Simulation summary

CsCl-type YMg, spin-unpolarized by r²SCAN -> volume 27.8 Å³ per atom [expt.: YMg (Pm-3m): volume 27.65 Å³/atom (diffraction)]
MgRh3 (space group No. 44), (001) facet by GGA-PBEsol -> surface energy 2.25 J/m²